- GeTiO4 (#65): DFT (PBE) E_form -2.32 eV per atom
- Ga2NP (#8): DFT (r2SCAN) (remark: doubtful: it includes the strain energy of another functional's geometry) E_form -0.30 eV per atom
- La2CdSn (#38): DFT (r2SCAN) (remark: doubtful: it includes the strain energy of another functional's geometry) E_form -0.65 eV per atom
- GaB5N4P2 (#38): MACE-MPA-0 (machine-learned potential) (remark: doubtful: it includes the strain energy of another functional's geometry) E_form -0.15 eV per atom
- Ni2Ag3Cu2Ga (#47): vdW-DF-cx (remark: doubtful: it includes the strain energy of another functional's geometry) E_form 0.03 eV per atom
- Ag6STeI2 (#5): DFT (r2SCAN) (remark: doubtful: it includes the strain energy of another functional's geometry) E_form -0.19 eV per atom
- MoPtS4 (C2/m): r2SCAN+rVV10 E_form -0.49 eV per atom
- HfSnSe4 (#65): PET-OMAD-S (machine-learned potential) E_form -0.65 eV per atom
- TaOTe (#65): DFT (r2SCAN) E_form -1.28 eV per atom
- HfSi2CGe2 (#156): DFT (r2SCAN) (remark: doubtful: it includes the strain energy of another functional's geometry) E_form 0.23 eV per atom
- Eu5Ge2Bi2 (Cmce): PBE+U E_form -0.71 eV per atom
- Au3Sn3Si (#8): DFT (r2SCAN) E_form -0.03 eV per atom
- VSnSe4 (#156): PBE+D3(BJ) E_form -0.44 eV per atom
- AuInO2 (P4/mmm): DFT (LDA) E_form -0.37 eV per atom
- InGaSe2Te (#160): PBE+D3(BJ) E_form -0.34 eV per atom
- GeSi9 (#119): DFT (r2SCAN) (remark: doubtful: it includes the strain energy of another functional's geometry) E_form 0.00 eV per atom
- La2Mg17 (#166): DFT (PBEsol) E_form -0.07 eV per atom
- CdZnS2 (#115): DFT (PBE) E_form -0.70 eV per atom
- MgZnO2 (#46): DFT (PBEsol) E_form -2.06 eV per atom
- Mn2CuSSe2 (#156): DFT (PBEsol) E_form -0.30 eV per atom
- In2S2Te (I4/mmm): DFT (PBE) E_form -0.04 eV per atom
- MgSiAs2 (#33): PET-OMat-S (machine-learned potential) E_form -0.30 eV per atom
- MnFe4Pt5 (#10): DFT (PBEsol) (remark: not the ground state) E_form -0.20 eV per atom
- NiCu2 (Fm-3m): optB86b-vdW E_form 0.46 eV per atom
- beta-Si3N4, started as P63: MACE-MPA-0 (machine-learned potential) E_form -1.17 eV per atom [measured: formation enthalpy -828 kJ/mol (powder, 298.15 K, fluorine combustion calorimetry)]
- Ba3Ti2SnO9 (#25): DFT (r2SCAN) (remark: doubtful: it includes the strain energy of another functional's geometry) E_form -3.10 eV per atom
- CoVCrO4 (#74): PBE+U E_form -2.18 eV per atom
- Pd4GePb (#187): SevenNet-l3i5 (machine-learned potential) E_form -0.31 eV per atom
- AlTaP2Cl2 (#10): DFT (PBEsol) E_form -0.42 eV per atom
- CoPt2Ni3 (#8): MACE-MPA-0 (machine-learned potential) E_form -0.04 eV per atom
- 2H-BaMnO3 (P63/mmc): DFT (PBE) (remark: doubtful: it includes the strain energy of another functional's geometry) E_form -2.29 eV per atom
- GeSnO4 (#187): DFT (r2SCAN) E_form -1.47 eV per atom